Calculated properties

## CrITe (Pmmn)
r²SCAN+rVV10 fit to orders, Monte Carlo results
Curie temperature from energy mapping: 252 K

## spinel CdCr<sub>2</sub>Se<sub>4</sub>
r²SCAN+rVV10 fit to orders, Monte Carlo results
Curie temperature from energy mapping: 164 K
expt.: Curie temperature 130 K

## BrCrSe (Pmmn)
r²SCAN+rVV10 fit to orders, Monte Carlo results
Curie temperature from energy mapping: 195 K